ReGaSi (P4/nmm, #129) was studied in r²SCAN-L, where its volume per atom equals 13.7 Å³ per atom.
In experiments on NaYbSe2 (R-3m), the volume is 24.67 Å³/atom (298 K, diffraction). Within r²SCAN, NaYbSe2 (P63/mmc) is found to have a volume per atom of 25.0 Å³ per atom.
NbSeSH (R3m) (1 + 1 superlattice) was studied in SevenNet-0+D3(BJ) (machine-learned potential), where its elastic constant C44 equals 6.22 GPa, its maximum zone-centre phonon frequency ω_max of the modelled cell equals 1058 1/cm and its VRH Poisson's ratio equals 0.374.
Mg2TiVIr2Zn2 (P-4m2, #115) (1/1 SL) was studied in PBEsol, where its calculated band gap E_g equals 0.00 eV.
ordered CoAlSi0.5Ge0.5 (P4mm, #99) (1/1 SL) was studied in PBEsol+DMFT, where its calculated band gap E_g equals 0.00 eV.
Within r²SCAN, W2Pd4CdAu (R-3m, #166) (2/2 SL) is found to have an electronic density of states near the Fermi level (within about 0.4 eV) of 0.710 states/eV per atom.
Ti3Sb (Cmcm, #63) was studied in OFR2, where its electronic density of states near the Fermi level (within about 0.4 eV) equals 1.104 states/eV per atom.
Within r²SCAN, TiAl2 (Cmmm, #65) is found to have an electronic density of states near the Fermi level (within about 0.4 eV) of 0.437 states/eV per atom.
MnNi2Pd2Cu3 (P4mm, #99) (1/1 SL) was studied in mBEEF, where its calculated band gap E_g equals 0.00 eV.
Within SOGGA11, EuAgAs (P63/mmc) (remark: doubtful) is found to have an electronic density of states near the Fermi level (within about 0.4 eV) of 2.413 states/eV per atom.
Within OFR2, CaFeRuNi3 (P6/mmm) (1 + 1 superlattice) is found to have a magnetic moment per atom of 0.80 μ_B/atom.
Experiment gives Ta3Au (Pm-3n) a volume of 17.78 Å³/atom (diffraction). Ta3Au (P4/mmm, #123) was studied in BEEF-vdW, where its volume per atom equals 18.2 Å³ per atom.